DFT results

1. Cu3Hg2Al2 (I4/mmm): r²SCAN mean atomic volume 16 Å3/atom
2. InZn2LiSeS3 (P2/m): r2SCAN+rVV10 mean atomic volume 22 Å3/atom
3. ZnMg4O5 (Cmc21): HSE mean atomic volume 12 Å3/atom
4. La15Pt44B16 (I4/mmm): r²SCAN mean atomic volume 17 Å3/atom
5. InCaS2Cl (P3m1): HSE mean atomic volume 28 Å3/atom
6. Hf5C3Bi2 (I4/mmm): r²SCAN mean atomic volume 19 Å3/atom
7. AlBe3CuO5 (R3m): r²SCAN mean atomic volume 8 Å3/atom
8. NiPdP4 (P-1): r2SCAN+rVV10 mean atomic volume 16 Å3/atom
9. Sr2BiInO6 (P21/c): r2SCAN+rVV10 mean atomic volume 14 Å3/atom
10. Bi17GdTe17Se18S (P1): r2SCAN+rVV10 mean atomic volume 31 Å3/atom
11. BiAl2Ti4 (P4/nmm): GGA-PBEsol mean atomic volume 17 Å3/atom
12. Ni3Mg2O8 (C2/m): r2SCAN+U mean atomic volume 10 Å3/atom
13. Ga2Zr (P63/mmc): r²SCAN mean atomic volume 17 Å3/atom [observed: Ga2Zr (Cmmm): volume = 17.69 Å³/atom (diffraction)]
14. MgAc2O4 (I4/mmm): HSE mean atomic volume 16 Å3/atom
15. Al3Ga32CdN36 (P3m1): r²SCAN mean atomic volume 11 Å3/atom
16. Ca6La5AuGa18O6S36 (P1): HSE mean atomic volume 22 Å3/atom
17. Cs3Ga13As10 (R-3): r2SCAN+rVV10 mean atomic volume 24 Å3/atom
18. UY2Ce2O10 (R-3m): r²SCAN mean atomic volume 13 Å3/atom
19. Co3ZrMgCaNaSi3 (P4/nmm): r2SCAN+rVV10 mean atomic volume 18 Å3/atom
20. ZrSmO2N (Pmn21): r²SCAN mean atomic volume 13 Å3/atom
21. Zr7ReN8 (Fm-3m): GGA-PBEsol mean atomic volume 11 Å3/atom
22. NiYbP (P63/mmc): r²SCAN mean atomic volume 17 Å3/atom
23. Ag3Au2Zn2 (R-3m): r²SCAN mean atomic volume 17 Å3/atom
24. Pt4SmBa (F-43m): r²SCAN mean atomic volume 20 Å3/atom
25. Zn3Mo6GeN2 (R32): r²SCAN mean atomic volume 13 Å3/atom
26. SnRbBr2Cl (Pnma): HSE mean atomic volume 36 Å3/atom
27. PtCuKS3 (Cmcm): r²SCAN mean atomic volume 21 Å3/atom
28. GaTe (R3m): r²SCAN mean atomic volume 32 Å3/atom [observed: GaTe (C2/m): volume = 29.94 Å³/atom (diffraction)]
29. RaPo (Fm-3m): r2SCAN+rVV10 mean atomic volume 50 Å3/atom
30. CsCdZn3Ga3Al2Te3Se9 (P1): r2SCAN+rVV10 mean atomic volume 27 Å3/atom
31. Ba4CsSi5 (Cmcm): r2SCAN+rVV10 mean atomic volume 32 Å3/atom
32. Al2NdCeO6 (R32): r2SCAN+U mean atomic volume 11 Å3/atom